Calculated properties

## NbTa2C3 (space group Ima2, orthorhombic), keeping the Ta2NbN3 lattice
r2SCAN+rVV10 results
density of states within about 0.4 eV of the Fermi energy: 0.522 states/eV per atom

## SnSiSe4 (space group P-3m1, trigonal)
MACE-MPA-0 (machine-learned potential) results
formation energy: 0.26 eV per atom

## GaInPAs (space group R3m, rhombohedral), (0001) plane strained biaxially by -2%
DFT (PBE) results
perpendicular strain ε⊥ along the (0001) normal: 1.000 %

## Ta2SnCGe2 (space group I-4m2, tetragonal)
DFT (PBEsol) results
mean atomic volume: 21.3 A^3/atom

## Al2NP (space group R3m)
DFT-LDA results
mean atomic volume: 14.6 A^3/atom

## MoWS4, 2D form
DFT (PBEsol) results
IP: 5.82 eV

## Mg3P (space group Pm-3m, cubic)
LDA (VWN) results
remark: doubtful
average electron speed at the Fermi level: 8.735 10⁵ m/s

## V2ThH2 (space group P6/mmm, hexagonal)
PET-OMat-S (machine-learned potential) results
mean atomic volume: 13.0 A^3/atom

## Ni2Ta (space group I4/mmm, tetragonal), pressurized to 3 GPa
DFT (PBE) results
relative volume change: -1.404 %

## Ti2SrBaO6 (space group Pm, monoclinic), -1.5% uniaxial deformation along [100]
DFT (PBE) results
strain energy per atom: 0.517 meV atom⁻¹
σ (uniaxial, tension positive): -0.826 GPa

## Ga (space group Cmce, orthorhombic), (001) plane strained biaxially by -1.2%
RPBE results
remark: without LO-TO splitting
ω_max(Γ): 204 cm⁻¹
experimental value: unstrained Ga (Cmce): highest zone-centre phonon = 246 cm⁻¹ (Raman scattering)

## GeSi9 (space group I-4m2), +0.8% uniaxial strain along [100]
DFT (PBE) results
effective mass of electrons: 0.27 m_0

## GaCa4LiAs4 (space group Cm, monoclinic), +1.6% uniaxial deformation along [001]
HSE06@PBE results
theoretical band-gap energy: 0.81 eV

## corundum-type Ti2O3 (space group R-3c)
SevenNet-0 (machine-learned potential) results
mean atomic volume: 10.6 A^3/atom
experimental value: volume = 10.53 Å³/atom (diffraction)

## GaRbF4 (space group I-4m2, tetragonal)
DFT-LDA results
theoretical density: 4.053 g/cc
average nearest-neighbor distance ⟨dNN⟩: 1.941 Å
unit-cell edge length a: 7.375 Å
c: 3.483 Å
mean distance d_avg of the 8 nearest atoms from the Rb site: 2.768 Å

## alpha-PbO2-type SnO2, -0.75% uniaxial deformation along [100]
DFT (r2SCAN) results
theoretical band-gap energy: 2.08 eV
experimental value: SnO2 (Pbcn): band gap = 3.74 eV (film, optical transmission)